Computed values

r2SCAN predicts that MgNi3B2 in P6_422, no. 181 has a bulk modulus of 208 GPa.
Measurements on SrWO4 (scheelite, I41/a) find a bulk modulus of 63 GPa (powder, ADXRD in diamond-anvil cell). r2SCAN gives SrWO4 in P4/nbm a bulk modulus of 72 GPa.
r2SCAN predicts that Tb3B2N4 in Immm, no. 71 has a bulk modulus of 176 GPa.
r2SCAN+rVV10 predicts that Ba3Ta2S7 in I4/mmm, no. 139 has a bulk modulus of 81 GPa.
r2SCAN gives Cs2SeS in P31m a bulk modulus of 14 GPa.
r2SCAN+rVV10 predicts that C40 HfSn2 has a bulk modulus of 105 GPa.
r2SCAN+U+rVV10 gives MgV2O5 in Cmcm a bulk modulus of 114 GPa.
r2SCAN gives FeAl6 in Cmcm a bulk modulus of 119 GPa.
r2SCAN gives ZnTi5N6 in C2/m, no. 12 a bulk modulus of 279 GPa.
r2SCAN gives NbAl in Cmmm, no. 65 a bulk modulus of 154 GPa.
r2SCAN+U gives CaGeVO4 in Pnma, no. 62 a bulk modulus of 110 GPa.
r2SCAN predicts that VFeCo4Ga2 in P4/mmm has a bulk modulus of 194 GPa.
r2SCAN predicts that LaNi2Ge3 in I4/mmm, no. 139 has a bulk modulus of 112 GPa.
r2SCAN+rVV10 predicts that Er2CoSn6 in Cmmm, no. 65 has a bulk modulus of 75 GPa.
r2SCAN gives TiNiOs in P6_3/mmc, no. 194 a bulk modulus of 256 GPa.
r2SCAN+rVV10 predicts that LaAu3Si2 in Cmcm, no. 63 has a bulk modulus of 123 GPa.
PBEsol gives Ta3V7Si6 in Cm, no. 8 a bulk modulus of 213 GPa.
r2SCAN+rVV10 predicts that yavapaiite-type BaGe(PO4)2 has a bulk modulus of 84 GPa.
r2SCAN+U predicts that Zn2Fe7O12 in I41/amd has a bulk modulus of 182 GPa.
r2SCAN+rVV10 gives La2InTe in R-3m, no. 166 a bulk modulus of 51 GPa.
r2SCAN predicts that TaWRe2 in Fm-3m, no. 225 has a bulk modulus of 327 GPa.
r2SCAN+rVV10 gives zirconium nitride bromide in Pmmn, no. 59 a bulk modulus of 43 GPa.
r2SCAN predicts that Mg2Ti7O15 in P2_1/m, no. 11 has a bulk modulus of 183 GPa.
r2SCAN+rVV10 gives Co2PtTe6 in P-31m, no. 162 a bulk modulus of 56 GPa.